Simulation summary

| compound | symmetry | case | theory | remark | result | experiment |
|---|---|---|---|---|---|---|
| monoclinic NiAl7 | C2/m | neutral point defect N_{i}, vs. pure elements, 32 atoms/cell | DFT (PBE) | doubtful: it includes the strain energy of another functional's geometry | formation enthalpy -0.05 eV | - |
| beta-V2O5 | P21/m | two-dimensional structure, 1L nanosheet | PBE+D3(BJ) | - | E_vac − E_CBM 7.27 eV | V2O5 (Pmmn): electron affinity 6.46 eV |
| Hf2ZrSe6 | C2/m | sheet, 2 layers | DFT-LDA | - | ionization potential (IP) 5.65 eV | - |
| tetragonal YScN2 (100) surface | P4/nmm | 10.1 Å thick | vdW-DF-cx | - | computed lowest direct band-gap energy E_dir 0.693 eV | - |
| CuTlSe2 | I-42d | (110) surface, 6.2 Å film | r2SCAN meta-GGA | - | computed bandgap 0.32 eV | - |
| trigonal WMoN2 | P3m1 | point defect S_{N} (site 3 of 4), 1/16 substitution | DFT (PBE) | - | density of states within about 0.4 eV of the Fermi energy 0.412 states/eV per atom | - |
| cubic Al4As3P | P-43m | - | PET-MAD-S 1.6 (machine-learned potential) | - | bulk modulus B0 70 GPa | - |
| rock-salt TiN (110) surface | - | 4.5 Å thick | DFT (PBE) | - | WF 3.26 eV | TiN (Fm-3m): work function 3.74 eV |
| monoclinic BaSe2 | C2/c | - | PBE+D3 | - | computed bandgap 0.61 eV | - |
| MgSnIBr5 | - | sheet | DFT-LDA | doubtful: it includes the strain energy of another functional's geometry | mixing enthalpy ΔH_mix with respect to MgSnBr6 and MgSnI6 in the same 2D structure 2.061 meV/atom | - |
| zinc-blende HgTe | - | - | PBEsol+D3 | - | atomic volume 33.4 A^3/atom | volume 33.70 Å³/atom (diffraction) |
| monoclinic HgZn2O3 | Cm | - | SevenNet-l3i5 (machine-learned potential) | - | elastic Debye temperature θD 246.3 K | - |
| cubic AlSb | - | - | DFT-LDA | doubtful: it includes the strain energy of another functional's geometry | E_f -0.14 eV/atom | formation enthalpy -50.2 kJ/mol (zincblende, 300 K) |
| monoclinic In2Ga2AlP5 (010) surface | Cm | 7.9 Å thick | DFT (PBEsol) | - | ionization potential (IP) 5.40 eV | - |
| Ta2C | - | (10-10) film, about 8 Å thick, with Ti for the outermost Ta | r2SCAN meta-GGA | doubtful | WF 3.40 eV | - |
| alpha-Ge3N4 | - | point defect S_{N} (site 3 of 4), 1/16 substitution | DFT (PBEsol) | - | energy of substitution 2.45 eV | - |
| trigonal Ga4Se3S | P3m1 | point defect Ge_{Ga} (site 1 of 4), 1/16 substitution | DFT-LDA | doubtful: it includes the strain energy of another functional's geometry | energy of substitution 1.67 eV | - |
| WC-type TaC | - | - | DFT-LDA | - | atomic volume 11.1 A^3/atom | TaC (Fm-3m): volume 11.04 Å³/atom (diffraction) |
| orthorhombic HfTiO4 (100) surface | Pmn21 | 3.9 Å thick | DFT (PBEsol) | - | computed bandgap 4.35 eV | HfTiO4 (orthorhombic, Pbcn): optical gap 3.42 eV (film, annealed, indirect allowed transition, XPS Hf:Ti 0.38:0.62, optical absorption) |
| rhombohedral ZrTiC2 (11-20) surface | R-3m | 4.8 Å thick | DFT-LDA | - | density of states within about 0.2 eV of the Fermi energy 0.530 states/eV per atom | - |
| In5AlAs6 | P1 | P substituting for As (site 4 of 6), 1 in 12 | r²SCAN+SOC | doubtful: it includes the strain energy of another functional's geometry | energy of substitution 0.02 eV | - |
| monoclinic AgP2VSe6 | C2 | two-dimensional structure, 2-layer | HSE03 | doubtful: the cells may differ in a second way, such as a distortion that only some of them made, so their differences needn't come from the stated change | computed bandgap 1.38 eV | - |
| monoclinic Mg3NiF8 | P2/m | - | DFT (PBEsol) | - | E_f -3.09 eV/atom | - |
| monoclinic Ba3Cd2Sb4 (010) surface | C2/m | 9.9 Å thick | DFT (PBE) | doubtful | WF 3.34 eV | - |
| TlF-I | - | two-dimensional structure, 1L nanosheet | rev-vdW-DF2 | - | computed bandgap 3.61 eV | - |
| trigonal WVS2Se2 | P3m1 | neutral point defect Va_{Se} (next to 3 W), 24-atom supercell | PBE+D3(BJ) | - | density of states within about 0.4 eV of the Fermi energy 0.328 states/eV per atom; spin polarization ratio near the Fermi energy -22.80 %; total spin magnetic moment of the cell 3.213 μB; max. atomic spin moment ms 0.763 μB | - |
| HfMoAs4 | Cm | (010) surface, 10.1 Å film | RPBE | - | WF 4.31 eV | - |
| tetragonal Ba2HfZrO6 | P4/mmm | neutral point defect F_{i}, vs. pure elements, 30 atoms/cell | r2SCAN meta-GGA | doubtful: it includes the strain energy of another functional's geometry | formation enthalpy -0.11 eV | - |
| rock-salt LaAs (001) surface | Fm-3m | 6.2 Å thick | PBE+SOC | - | computed bandgap 0.00 eV | - |
| rhombohedral Zr2CSe | R-3m | - | DFT (PBEsol) | doubtful | density of states within about 0.4 eV of the Fermi energy 0.313 states/eV per atom | - |
| BaCuB2O5 | C2 | - | DFT (PBE) | - | max. atomic spin moment ms 0.590 μB | - |
| Mg₆Zn₂BN | P4/mmm | neutral B on the Zn site, 40 atoms per supercell, pure elements as reference | PET-OMat-S (machine-learned potential) | - | formation enthalpy 2.13 eV | - |